First-principles data

Crystal	Space group	Case	Functional	Volume per atom [A^3/atom]	experiment
AuAg2	No. 139	-	DFT (PBE)	18	-
Hf2ZrS6	No. 164	(0001)-plane biaxial strain: -1.5%	PET-OMAD-S+D3(BJ) (machine-learned potential)	20	-
ZrNb5N6	No. 12	-	DFT (PBE)	11	-
ScAgO3	No. 185	under an applied pressure of 8 GPa	TPSS	12	-
Ti2RuFeO6	R3	-	AM05	10	-
antiperovskite La3InC	-	-	DFT (PBEsol)	28	-
Ni6In2BiSb	No. 25	-	r2SCAN meta-GGA	16	-
Cd3Hg3Zn2Se8	No. 35	(001)-plane biaxial strain: +1.6%	r2SCAN meta-GGA	28	-
NaSbHf2O6	No. 121	-	DFT (PBEsol)	13	-
InGa2Al2As5	No. 8	uniaxial strain ε = +1% along [010]	DFT (PBE)	25	-
zinc-blende gallium nitride	No. 216	-	DFT-LDA	11	GaN (P63mc): volume 11.52 Å³/atom (diffraction)
V2HfTa2C5	Immm	-1.6% biaxial strain in the (010) plane	PET-OMat-S (machine-learned potential)	10	-
TiPtS4	P2/m	at 6 GPa	CHGNet 0.3.0 (machine-learned potential)	17	-
Pb4SnS2Te3	No. 12	(001)-plane biaxial strain: +1%	PET-OMat-S (machine-learned potential)	32	-
WMoSe4	No. 164	(0001)-plane biaxial strain: +3%	PBE+D3(BJ)	21	-
Al2NP	P3m1	-	PET-MAD-S 1.6 (machine-learned potential)	15	-
AuCu3-type ScIn3	No. 221	(111)-plane biaxial strain: -1%	DFT (PBEsol)	22	unstrained ScIn3 (Pm-3m): volume 22.18 Å³/atom (diffraction)
KNaTa2S6	No. 123	under an applied pressure of 2 GPa	DFT (PBEsol)	22	-
CrCo2BSb	No. 63	-	DFT (PBE)	13	-
Sn2ZnS3	P-3m1	-	r2SCAN meta-GGA	22	-
InGa2Al3As6	No. 8	(001)-plane biaxial strain: -0.5%	PET-OMat-S+D3(BJ) (machine-learned potential)	24	-
HfTiSi2O8	I-4	-	SevenNet-0 (machine-learned potential)	9	-
cesium hexaiodostannate double perovskite	-	-	DFT (PBE)	48	volume 43.67 Å³/atom (293 K, diffraction)
CoAu2AgSn4	No. 10	-	MACE-MPA-0 (machine-learned potential)	22	-